{"compound": "PbVO2(SeO3)F", "space_group": "Pbca, #61", "lab value": "a = 8.147, b = 13.026, c = 9.812 Å (293 K, diffraction, on the paper's own axes)", "method": "revPBE", "lattice parameter a [angstrom]": 8.502, "lattice parameter b [angstrom]": 13.915, "unit-cell parameter c [angstrom]": 10.240}
{"compound": "hexagonal LuMnO3", "space_group": "P6_3cm, #185", "lab value": "volume = 12.04 Å³/atom (diffraction)", "method": "LAK", "volume per atom [A^3/atom]": 12.3}
{"compound": "Ba2YGaTe5", "space_group": "Cmc2_1, #36", "method": "r2SCAN0", "formation energy per atom [eV atom⁻¹]": -1.68}
{"compound": "sillenite Bi12SiO20", "lab value": "C44 = 24.7 GPa", "method": "vdW-DF3-opt2", "c33 [GPa]": 128, "c44 [GPa]": 26.6, "c66 [GPa]": 26.6}
{"compound": "Na2Ti2Sb2O", "space_group": "I4/mmm, #139", "method": "r2SCAN0", "spin magnetic moment μ_S on the titanium atom [Bohr magnetons]": 0.79}
{"compound": "rock-salt KF", "lab value": "a = 5.351 Å (rock salt)", "method": "PBE+D3", "lattice parameter a [angstrom]": 5.346}
{"compound": "CsOs2O6", "space_group": "Fd-3m, #227", "method": "optB88-vdW", "net magnetic moment μ [μB per atom]": 0.00}
{"compound": "Nb", "space_group": "Im-3m, #229", "lab value": "longitudinal speed of sound = 5.1 km/s (bcc, 293 K), transverse speed of sound = 2.11 km/s (ultrasonic), Debye temperature = 275 K (bcc, calorimetric, approximate)", "method": "OFR2", "speed of sound for longitudinal waves [km/s]": 5.02, "transverse sound velocity v_t [km/s]": 1.82, "Debye temperature [K]": 231}